1. ordered In$_{0.4}$Ga$_{0.4}$Al$_{0.2}$Sb$_{0.6}$As$_{0.4}$ (Cm, monoclinic): MACE-MPA-0 (machine-learned potential) energy of formation -0.2 eV per atom
2. CaBaHfZrO6 (Pm): TPSS calculated band gap 3.7 eV
3. RbLuO2 (R-3m), neutral H interstitial, 28-atom cell, from the pure elements: MACE-MPA-0 (machine-learned potential) defect formation energy 0.5 eV
4. Hf3ZrN4 (Pmmm), neutral Hf vacancy (site 1 of 2), 32-atom cell: r2SCAN mean outward shift of the defect site's first shell of neighbours 0.075 Å, largest shift of a host atom 0.081 Å
5. Fe2TeSO8F2 (C2): LDA (remark: not the ground state) net moment 0.7 μB per atom
6. ordered Mg$_{0.25}$Zn$_{0.75}$O (P3m1, trigonal), lithium replacing zinc ($\mathrm{Li_{Zn}}$) (site 2 of 3), 1-in-12 doping, with -2% equibiaxial strain parallel to (0001): PBEsol lattice constant a 3.186 Å, lattice constant c 10.51 Å, mean distance from the doped site to its 4 nearest neighbours 1.955 Å, change in volume per atom -0.651 %
7. GaBP$_2$ (P3m1, trigonal), (11-20) slab, 5.3 Å slab: WC (remark: doubtful: the gap is so narrow that the bands may be crossed or inverted) calculated smallest direct gap 0.373 eV
8. lead metastannate (Cmcm, orthorhombic), (1 1 0) slab, 12.4 Å slab: PBEsol calculated smallest direct gap 1.699 eV [expt.: bulk PbSnO3 (Fd-3m): band gap = 2.8 eV (powder, UV-vis diffuse reflectance)]